Calculated properties

Rh₂USi₂ (space group I4/mmm), (110) plane strained biaxially by +3.6%, remaining dimensions unchanged | r²SCAN | total magnetic moment per atom 0.00 μB per atom
Cu₃Ag₄Co (space group P3m1), (101̄0) plane strained biaxially by +0.75% | GGA-PBEsol | total magnetic moment per atom 0.21 μB per atom
Mo₂VSe₂Te₄ (space group P3m1) | PBEsol+SOC | total magnetic moment per atom 0.10 μB per atom
TlFe₂Te₃ (space group Cmcm), +−+− spin arrangement | AM05 | total magnetic moment per atom 0.00 μB per atom
Mn7Ni (space group Im-3m) | LDA | total magnetic moment per atom 0.21 μB per atom
AlFeGe (space group I4mm) | r²SCAN | total magnetic moment per atom 0.33 μB per atom
Cu₂Ni₅Ru (space group P6̄m2), at a pressure of 10 GPa | SOGGA | total magnetic moment per atom 0.35 μB per atom
Mn2CoGe (space group P4/mmm) | GGA-PBEsol | total magnetic moment per atom 1.29 μB per atom; vs lab value: Mn2CoGe (F-43m): saturation moment per atom 0.7475 μB (polycrystal, 5 K, SQUID)
MnMg₆O₈ (space group Fm3̄m), under uniaxial strain of -1% in the [001] direction | GGA-PBEsol | total magnetic moment per atom 0.20 μB per atom
Co4CuPt3 (space group Cm) | MS-B86bl | total magnetic moment per atom 1.10 μB per atom
FePdSrAs₂ (space group F222) | MS-B86bl | total magnetic moment per atom 0.00 μB per atom
GaCr₂N (space group R3m) | GGA-PBEsol | total magnetic moment per atom 0.15 μB per atom